DFT results

As measured, Os2KO6 (Fd-3m) has a Debye temperature of 280 K (β-pyrochlore). With AM05, we obtain for Os2KO6 (Fd-3m) a P-wave velocity of 6.16 km/s, a shear sound velocity of 3.59 km/s and a Debye temp. of 486 K.
In experiments on Ni2NbSn (Fm-3m), the Debye temperature is 208 K (calorimetric, low-temperature specific heat). With optB88-vdW, we obtain for Ni2NbSn (Fm-3m) a P-wave velocity of 4.88 km/s, a shear sound velocity of 1.93 km/s and a Debye temp. of 252 K.
In the lab, CuCsS6 (P-1) shows a band gap of 2.2 eV. With B3LYP, we obtain for CuCsS6 (P-1) (structure from r2SCAN with the rVV10 vdW correction) (remark: it relaxed far from the starting structure) a calculated smallest direct band-gap energy E_g,dir of 2.40 eV.
Calculations on CuAl2-type dimanganese boride with HSE06+D3 yield a net magnetic moment μ of 2.27 Bohr magnetons per atom.